DFT results

crystal & symmetry & case & functional & remark & result & measured \\
\hline
Nb$_{3}$VZn$_{2}$C$_{2}$ & P3m1, no. 156 & - & PBEsol & - & elastic constant C$_{33}$ 245.5 GPa; elastic constant C$_{44}$ 109.2 GPa; ν$_{H}$ 0.259; polycrystalline P-wave velocity 6.409 km s⁻¹; speed of sound (shear waves, polycrystal) 3.656 km s⁻¹; Θ$_{D}$ (elastic) 506.4 K & - \\
TiAlB$_{4}$ & P6/mmm, no. 191 & 2/2 SL & r2SCAN & - & ΔE$_{f}$ -0.55 eV atom⁻¹ & - \\
HgZn4S2Se3 & R3m & - & HSE06 & - & volume per atom 23.0 Å³ per atom & - \\
RbKPdBr3Cl & Pm & - & PBEsol & - & speed of sound (shear waves, polycrystal) 1.389 km s⁻¹; Θ$_{D}$ (elastic) 142.6 K & - \\
BaZnIn & C2/m, no. 12 & - & BEEF-vdW & - & calculated energy gap 0.00 eV & - \\
InHgBi2P2 & Pm & on the lattice of InHgBi2As2 & r2SCAN & - & wavenumber of the lowest-lying optical phonon at the Brillouin zone centre (negative if imaginary) 33.18 cm-1 & - \\
ZrPtNi$_{4}$ & F$\bar{4}$3m, no. 216 & 2.5 GPa & r2SCAN & - & wavenumber of the lowest-lying optical phonon at the Brillouin zone centre (negative if imaginary) 130.3 cm-1 & - \\
Ca$_{3}$SiO$_{5}$ (tricalcium silicate) & P$\bar{4}$3m, no. 215 & - & r²SCAN+D4 & - & average ε$_{∞}$ 3.116; polarization-averaged long-wavelength refractive index 1.765; optical anisotropy Δn (n$_{e}$ − n$_{o}$) 0.000 & Ca3SiO5 (alite): refractive index = 1.718 (at 589 nm); Ca3SiO5 (phase not stated): size of the birefringence = 0.009 \\
BaMn$_{2}$As$_{2}$O & P4/mmm, no. 123 & - & SevenNet-l3i5 (machine-learned potential) & - & G$_{Hill}$ 24.20 GPa; modulus of elasticity (Hill average) 63.99 GPa; ν$_{H}$ 0.322; polycrystalline P-wave velocity 4.033 km s⁻¹; speed of sound (shear waves, polycrystal) 2.067 km s⁻¹; Θ$_{D}$ (elastic) 253.2 K & - \\
Bi$_{2}$O$_{2}$Se (bismuth oxyselenide) & I4/mmm, no. 139 & - & HSE06 & - & calculated direct gap E$_{g}$,dir 2.205 eV & - \\
RuCuZn2 & Fm-3m & - & HSE06 & without LO-TO splitting & highest Γ-point phonon frequency 222 cm-1 & - \\
CsCdTlCl$_{6}$ & P312, no. 149 & +1.5% equibiaxial strain in (0001), other strain components zero & r2SCAN & - & wavenumber of the lowest-lying optical phonon at the Brillouin zone centre (negative if imaginary) 41.60 cm-1; average ε$_{∞}$ 2.723; polarization-averaged long-wavelength refractive index 1.650 & - \\
HfNb2Se6 & P-31m & - & HSE06+D3(BJ) & - & density of states within about 0.2 eV of the Fermi energy 0.386 states/eV per atom; G$_{Hill}$ 41.89 GPa; modulus of elasticity (Hill average) 99.40 GPa; elastic constant C$_{11}$ 149.6 GPa; elastic constant C$_{12}$ 30.21 GPa; elastic constant C$_{13}$ 15.29 GPa & - \\
Mg$_{2}$HgZn$_{2}$S$_{5}$ & R3m, no. 160 & cell parameters taken from Mg$_{2}$HgZn$_{2}$Se$_{5}$ & PBEsol & - & wavenumber of the lowest-lying optical phonon at the Brillouin zone centre (negative if imaginary) 30.66 cm-1 & - \\
Na$_{2}$SnGeCl$_{6}$ & R3, no. 146 & - & HSE06 & - & calculated energy gap 4.78 eV & - \\
Sn$_{2}$O$_{3}$ (tin sesquioxide) & C2/m, no. 12 & (001)-plane biaxial strain: +1% & r²SCAN+D3(BJ) & - & calculated direct gap E$_{g}$,dir 2.392 eV & - \\
K$_{2}$CuIrH$_{6}$ & P$\bar{3}$m1, no. 164 & (0001)-plane biaxial strain: +1% & MACE-MPA-0+D3(BJ) (machine-learned potential) & - & elastic strain energy 0.533 meV atom⁻¹; average in-plane normal stress (+ tensile, − compressive) 0.625 GPa & - \\
CaYZn$_{2}$Ge$_{2}$ & P$\bar{3}$m1, no. 164 & - & HSEsol & - & wavenumber of the lowest-lying optical phonon at the Brillouin zone centre (negative if imaginary) 82.95 cm-1 & - \\
TaB$_{4}$ (tantalum tetraboride) & P6$_{3}$/mmc, no. 194 & - & PET-OMAD-S (machine-learned potential) & - & volume per atom 8.6 Å³ per atom & - \\
FePt$_{2}$Hg & P4/mmm, no. 123 & - & r²SCAN+rVV10 & - & density of states within about 0.2 eV of the Fermi energy 0.458 states/eV per atom; average band velocity magnitude at E$_{F}$ 5.401 10⁵ m/s; spin polarization near the Fermi level -55.74 %; largest on-site spin moment 3.461 μB & - \\
HfW2O8 & P-3m1 & - & r²SCAN+D3(BJ) & - & ΔE$_{f}$ -2.67 eV atom⁻¹ & - \\
BeCu$_{2}$SiS$_{4}$ & I$\bar{4}$2m, no. 121 & - & LDA (VWN) & - & calculated energy gap 1.50 eV & - \\
Mn$_{3}$Ga & Fm$\bar{3}$m, no. 225 & - & PBEsol & not the ground state & density of states within about 0.2 eV of the Fermi energy 1.366 states/eV per atom; average band velocity magnitude at E$_{F}$ 1.535 10⁵ m/s; spin polarization near the Fermi level 29.86 %; largest on-site spin moment 1.181 μB & Mn3Ga (D0_22, I4/mmm): ordered moment = 3.29 μB (for Mn, 2b site, total magnitude, tilted 21 deg from c-axis, neutron diffraction) \\
ZrGe$_{2}$ (zirconium digermanide) & P6$_{2}$22, no. 180 & - & r2SCAN & - & volume per atom 18.1 Å³ per atom & ZrGe2 (Cmcm): volume = 17.78 Å³/atom (diffraction) \\
GaAl$_{5}$P$_{6}$ & P$\bar{4}$m2, no. 115 & - & HSE06 & - & calculated direct gap E$_{g}$,dir 2.290 eV & - \\
BaSrPF & P4/nmm, no. 129 & - & PBEsol & - & average electron effective mass 0.77 m_e & - \\
PbCO$_{2}$Cl & C2/m, no. 12 & (010)-plane biaxial strain: +1% & HSE06 & - & calculated energy gap 4.30 eV & - \\
CaLa$_{2}$ZrO$_{6}$ & R$\bar{3}$, no. 148 & - & HSE06 & doubtful: it includes the strain energy of another functional's geometry & ΔE$_{f}$ -3.50 eV atom⁻¹ & - \\
InB$_{2}$AlN$_{4}$ & I$\bar{4}$, no. 82 & - & MACE-MPA-0+D3(BJ) (machine-learned potential) & - & bulk elastic modulus 216 GPa & - \\
Mn$_{2}$As (dimanganese arsenide) & P4/nmm, no. 129 & - & r2SCAN & without LO-TO splitting & highest Γ-point phonon frequency 266 cm-1 & - \\
MgCdTe$_{2}$ & Cm, no. 8 & - & PBEsol & - & volume per atom 33.7 Å³ per atom & - \\
BaZrAs2O8 & P-3 & - & PBEsol & - & calculated direct gap E$_{g}$,dir 3.993 eV & - \\